V2AsP [Amm2]; DFT-PBEsol; volume 13.9 Å³/atom
CoFe3Y2B4 [C222]; MACE-MPA-0 (machine-learned potential); volume 12.3 Å³/atom
BiPTa2O4Se4 [Cm]; DFT-PBEsol; volume 20.4 Å³/atom
4H-Ge [P63/mmc]; PET-OMAD-S (machine-learned potential); volume 22.8 Å³/atom [measured: Ge (Fd-3m): volume = 22.64 Å³/atom (298 K, diffraction)]
W2Nb3Ta3 [Pmmm]; optB88-vdW; volume 17.5 Å³/atom
Pd3PtNi2Si3 [Amm2]; PET-OMat-S (machine-learned potential); volume 13.6 Å³/atom
Ca5Sr3 [I4/mmm]; DFT-PBE; volume 46.7 Å³/atom
HfZrS4 [Cmmm]; SevenNet-0 (machine-learned potential); volume 23.3 Å³/atom
Ta3Se4 [C2/m]; MACE-MPA-0 (machine-learned potential); volume 19.9 Å³/atom
Ga2InScY2N6 [Cm]; DFT-PBEsol; volume 12.1 Å³/atom
Y2InGa9N12 [P1]; GFN1-xTB (tight binding); volume 12.7 Å³/atom
ZrScAgHg5 [Amm2]; DFT-r2SCAN; volume 20.8 Å³/atom
In6Ga2BAl3Sb12 [P1]; DFT-PBEsol; volume 30.6 Å³/atom
SnVNb2O8 [Imm2]; DFT (LDA); volume 11.3 Å³/atom
ZnMgO2 [P3m1]; PET-MAD-S 1.6+D3(BJ) (machine-learned potential); volume 11.7 Å³/atom
CrMo3N4 [P-6m2]; DFT-r2SCAN; volume 9.5 Å³/atom